First-principles data

| Formula | Symmetry | Case | Theory | Remark | Result | experimental value |
|---|---|---|---|---|---|---|
| Sb₂O₃ | Fd3̄m | biaxially strained by +0.5% in the (001) plane | MACE-MPA-0+D3(BJ) (machine-learned potential) | - | volume 18 Å³/atom | unstrained Sb2O3 (Fd-3m): volume = 17.10 Å³/atom (diffraction) |
| Ba2TiSnO6 | Fm-3m | - | rigid-ion Morse (force field) | - | shear modulus (Hill average) 88.36 GPa; Young's modulus (Hill average) 223.6 GPa; elastic constant C11 240.0 GPa; elastic constant C12 117.8 GPa; elastic constant C44 113.2 GPa; Poisson's ratio (Hill average) 0.265 | - |
| Na₂FeCdAs₂ | P4̄m2 | ↑↓↑↓ spin stacking of (001) planes | GGA-PBE | doubtful: it includes the strain energy of another functional's geometry | energy relative to the ferromagnetic start -24.89 meV per Fe atom | - |
| CdHgTe2 | P3m1 | +1% uniaxial strain along [11-20] | GGA-PBE | - | volume 37 Å³/atom | - |
| alpha-Ti | P63/mmc | - | GGA-PBE | - | density of states within about 0.2 eV of the Fermi level 1.046 states/eV per atom; mean Fermi velocity 2.796 10⁵ m/s | - |
| MgZnSSe | Pmm2 | ε_[001] = -1%, uniaxial | GGA-PBE | - | lattice constant a 4.036 Å; lattice constant b 4.072 Å; lattice constant c 5.672 Å; density 3.576 g/cm³; mean distance to the nearest neighbour 2.434 Å; shortest distance from Mg to its first shell of neighbours 2.463 Å | - |
| Ru2NiSi6 | Immm | - | GGA-PBEsol | - | volume 14 Å³/atom | - |
| Hf₂ZrNb₂N₅ | Immm | - | GGA-PBE | - | volume 11 Å³/atom | - |
| anosovite-type Ta₃N₅ | - | - | GGA-PBE | - | mean electron mass 0.42 m_e | - |
| KFeTe₂ | C2/c | biaxially strained by +3% in the (010) plane | GGA-PBE | - | net moment 0.0 μB/atom | - |
| LaAg₂ | Imma | biaxially strained by +2% in the (010) plane | MACE-MPA-0 (machine-learned potential) | - | energy relative to the unstrained cell 5.714 meV/atom; mean in-plane stress, positive in tension 1.792 GPa | - |
| δ′-NbN | P63/mmc | +0.8% uniaxial strain along [0001] | GGA-PBEsol | - | calculated band gap 0.0 eV | unstrained NbN (δ, cubic, Fm-3m): band gap = 0 eV (a metal, no gap) |
| IrMoO₄ | Cmmm | - | GGA-PBE | not the ground state; doubtful | largest spin moment on one atom 0.615 μB | - |
| HfTiAs₂Br₂ | - | nanosheet | GGA-PBE | doubtful | electron affinity 3.8 eV | - |
| AgBSi | P63/mmc | at 10 GPa | GGA-PBEsol | - | change in volume -7.303 % | - |
| Pb₃HfTi₂O₉ | P3̄m1 | biaxially strained by -1% in the (101̄0) plane | GGA-PBE | - | volume 13 Å³/atom | - |
| K2NaInAs2 | Ibam | - | HSE06@PBE | - | calculated band gap 1.2 eV | - |
| GeSc2Se2Te2 | I-4m2 | - | LDA | - | volume 25 Å³/atom | - |
| Hg₃SeTe₂ | Imm2 | fixed Cd₃SeTe₂ cell | GGA-PBEsol | without LO-TO splitting | top optical phonon 169 cm-1 | - |
| Al₃B₅C | Amm2 | - | GGA-PBE | - | lattice constant a 3.503 Å; lattice constant b 2.930 Å; lattice constant c 15.26 Å; density 3.116 g/cm³; mean distance to the nearest neighbour 1.914 Å; shortest distance from Al to its first shell of neighbours 2.349 Å | - |
| Sn2HfTiO6 | Amm2 | - | PET-MAD-S 1.6 (machine-learned potential) | - | volume 14 Å³/atom | - |
| ZrSn₂PtSe₈ | - | nanosheet | PBE0@PBE | - | ionization energy 6.5 eV | - |
| W₄NS | I4̄m2 | - | LAK | doubtful: it includes the strain energy of another functional's geometry | energy of formation 0.5 eV/atom | - |
| NiAgCu₂ | P4mm | - | GGA-PBE | - | volume 13 Å³/atom | - |
| Ir₂ZnB₂ | I4/mmm | biaxially strained by -2.4% in the (001) plane | PET-OMAD-S+D3(BJ) (machine-learned potential) | - | lowest optical phonon at the zone centre (negative if imaginary) 131.7 cm⁻¹ | - |
| ordered Sc₀.₅Ga₀.₅N | R3̄m | fixed ScInN₂ cell | r²SCAN | - | calculated smallest direct gap 2.163 eV | - |
| HfTi2N3 | C2/m | -3% biaxial strain in the (001) plane | GGA-PBEsol | - | longest distance from Ti to its first shell of neighbours 2.149 Å; strain normal to the (001) plane 2.106 % | - |
| Al₈Te₄Se₃S | P3m1 | - | r2SCAN+D3(BJ) | - | volume 27 Å³/atom | - |
| Mo₃NbS₈ | P6̄m2 | - | GGA-PBEsol | - | density of states within about 0.4 eV of the Fermi level 0.200 states/eV per atom | - |
| Te₃MoO₁₂ | P4 | fixed W₃MoO₁₂ cell | GGA-PBE | - | mean distance to the nearest neighbour 1.898 Å; mean distance from the Te site to its 5 nearest neighbours 1.939 Å | - |
| KLuSeTe | Pmm2 | - | PBE+D3 | - | calculated smallest direct gap 1.802 eV | - |
| ordered AlP₀.₃₇₅As₀.₆₂₅ | P2 | - | r²SCAN | - | energy of formation -0.7 eV/atom | - |